First-principles data

compound  symmetry  system  method  calculated electronic band gap [eV]  expt.
C8H6I2N2  Pca21  -  rVV10  2.2  -
Ag2ZnSiSSe3  Cm  Cm order with 50% unlike pairs  HSE06  1.9  -
Ti2Ir3Ru3  #164  -  HSE12s+SOC  0.0  -
InAlPAs  #156  +3% uniaxial strain along [1-100]  M11  5.6  -
LaBi2O4Cl  #123  +1% biaxial strain in the (001) plane, other dimensions held  PBEsol  1.1  unstrained LaBi2O4Cl (P21/c): band gap = 2.79 eV (powder, optical absorption edge)
AgCu4PdSn2  #25  -  r2SCAN  0.0  -
C2H18ZnN2O12S2  P-1  at 1 GPa  GW (G0W0@r²SCAN)  8.5  -
PtNi3Al4  #229  -  LAK  0.0  -
X2-Sc2SiO5  -  +1.5% biaxial strain in the (001) plane  r2SCAN  4.9  -
PdAu3Sn6  #156  -2.4% biaxial strain in the (0001) plane  r2SCAN  0.0  -
ZrNbSiGe  Pmmm  +0.5% biaxial strain in the (100) plane  optB88-vdW  0.0  -
LaAg3AuSi2  #38  -  r2SCAN  0.0  -